Computed values

| compound | symmetry | system | experimental value | theory | remark | result |
|---|---|---|---|---|---|---|
| C15 TiCo2 | - | under biaxial strain of +3% in the (110) plane, other dimensions fixed | - | HSE12 | - | N(E) within ~0.2 eV of EF 0.704 states/eV per atom; strain-induced change in total energy 25.39 meV per atom; direction-averaged in-plane stress σip (positive for tension) 12.98 GPa |
| TaO | R-3m | - | - | SCAN+rVV10 | - | N(E) within ~0.2 eV of EF 0.389 states/eV per atom; avg. Fermi velocity vF 8.383 10⁵ m/s |
| tetragonal ordered CaIn0.5Ga0.5P | P4mm | at p = 3 GPa | - | HSE06 hybrid DFT | - | N(E) within ~0.2 eV of EF 0.192 states/eV per atom |
| cubic Zn4OTe3 | P-43m | (001) in-plane biaxial strain of +1.5% | - | r2SCAN+SOC | doubtful | N(E) within ~0.2 eV of EF 0.144 states/eV per atom |
| Hf3Ru2Cu | P4/mmm | - | - | r2SCAN meta-GGA | - | N(E) within ~0.2 eV of EF 0.488 states/eV per atom; Drude plasma energy ħω_p averaged over directions 4.071 eV; ωp (basal plane) 4.331 eV; ħω_p,c 3.492 eV; bulk resistivity × MFP, directional mean 15.01 10⁻¹⁶ Ω m²; (ρλ)_ab 13.51 10⁻¹⁶ Ω m² |
| tetragonal LaTi2Si2N | I4/mmm | - | - | HSE06 hybrid DFT | - | N(E) within ~0.2 eV of EF 0.600 states/eV per atom |
| tetragonal Zr4CN | I-4m2 | fixed Ti4CN cell | - | r2SCAN+SOC | - | N(E) within ~0.2 eV of EF 0.401 states/eV per atom |
| rhombohedral Y2Ir3Zn | R-3m | - | - | AM05 | - | N(E) within ~0.2 eV of EF 0.689 states/eV per atom |
| fluorite-type CoSi2 | Fm-3m | +2% biaxial strain in the (111) plane, other dimensions held | - | LDA (VWN) | - | N(E) within ~0.2 eV of EF 0.364 states/eV per atom; avg. Fermi velocity vF 7.165 10⁵ m/s |
| Ti3O4 | I4/mmm | - | - | DFT-LDA | - | N(E) within ~0.2 eV of EF 0.320 states/eV per atom |
| trigonal In2Se | P-3m1 | under biaxial strain of -1.5% in the (11-20) plane, other dimensions fixed | - | DFT (PBEsol) | - | N(E) within ~0.2 eV of EF 0.314 states/eV per atom; avg. Fermi velocity vF 9.259 10⁵ m/s; strain-induced change in total energy 3.532 meV per atom; direction-averaged in-plane stress σip (positive for tension) -1.494 GPa |
| tetragonal Ag2CuAl4 | P4/mmm | - | - | HSE12 | - | N(E) within ~0.2 eV of EF 0.213 states/eV per atom |
| TaNb2Ti2N5 | P3m1 | - | - | HSE06 hybrid DFT | - | N(E) within ~0.2 eV of EF 0.352 states/eV per atom |
| tetragonal RhPtAl2 | I4/mmm | - | - | r2SCAN+SOC | - | N(E) within ~0.2 eV of EF 0.244 states/eV per atom; avg. Fermi velocity vF 8.994 10⁵ m/s |
| orthorhombic MoCo2 | Cmcm | - | - | DFT (PBEsol) | - | N(E) within ~0.2 eV of EF 1.114 states/eV per atom |
| SnGe7 | Pmm2 | - | - | optB88-vdW | - | N(E) within ~0.2 eV of EF 0.043 states/eV per atom |
| cubic Ta6PdSb | Pm-3 | - | - | DFT (PBEsol) | - | N(E) within ~0.2 eV of EF 1.431 states/eV per atom |
| orthorhombic Sn2Si | Imma | - | - | LAK | - | N(E) within ~0.2 eV of EF 0.055 states/eV per atom |
| hexagonal FeGe | P6/mmm | -3.6% uniaxial strain along [1-100] | unstrained FeGe (P6/mmm): ordered moment 1.7 μB (for Fe, roughly) | r2SCAN+rVV10 | - | N(E) within ~0.2 eV of EF 0.550 states/eV per atom; spin polarisation of the electronic states near the Fermi level -0.29 %; maximum atom-resolved spin moment 2.327 Bohr magnetons; strain-induced change in total energy 14.01 meV per atom; tension-positive uniaxial stress -8.428 GPa |
| B2 CoAl | Pm-3m | - | - | MS-PBEl | - | N(E) within ~0.2 eV of EF 0.406 states/eV per atom; avg. Fermi velocity vF 2.883 10⁵ m/s |
| rhombohedral Nb2V3Al | R-3m | - | - | WC | - | N(E) within ~0.2 eV of EF 1.060 states/eV per atom |
| tetragonal ordered Mg3Al0.5Ga0.5 | P4/mmm | - | - | LAK | - | N(E) within ~0.2 eV of EF 0.387 states/eV per atom |
| tetragonal LaAg2Al2 | I4/mmm | at p = 1.5 GPa | - | LAK | - | N(E) within ~0.2 eV of EF 0.540 states/eV per atom |
| cubic Ba2RuAlO6 | Fm-3m | - | - | DFT-LDA | not the ground state | N(E) within ~0.2 eV of EF 0.480 states/eV per atom; spin polarisation of the electronic states near the Fermi level 10.42 %; maximum atom-resolved spin moment 1.202 Bohr magnetons |
| tetragonal LaAuGa6 | P4/mmm | at p = 10 GPa | - | optB88-vdW | - | N(E) within ~0.2 eV of EF 0.264 states/eV per atom |
| tetragonal Zr2Co | I4/mmm | - | - | DFT-LDA | - | N(E) within ~0.2 eV of EF 1.113 states/eV per atom; avg. Fermi velocity vF 2.988 10⁵ m/s; maximum atom-resolved spin moment 0.000 Bohr magnetons |
| cubic ScCu4Cd | F-43m | - | - | HSE06 hybrid DFT | - | N(E) within ~0.2 eV of EF 0.381 states/eV per atom |
| Ir2CuAl4 | R-3m | - | - | HSE06 hybrid DFT | - | N(E) within ~0.2 eV of EF 0.175 states/eV per atom |
| orthorhombic Ti2TaSn | Cmcm | - | - | DFT-LDA | - | N(E) within ~0.2 eV of EF 0.882 states/eV per atom |
| tetragonal TiNi3Al2 | P4/mmm | - | - | r2SCAN meta-GGA | - | N(E) within ~0.2 eV of EF 0.742 states/eV per atom |
| tetragonal Rh4Zn3Al | I4/mmm | - | - | r2SCAN meta-GGA | - | N(E) within ~0.2 eV of EF 0.378 states/eV per atom |
| orthorhombic BaCu4As2 | Cmmm | under biaxial strain of +2.4% in the (100) plane, other dimensions fixed | - | DFT-LDA | - | N(E) within ~0.2 eV of EF 0.373 states/eV per atom |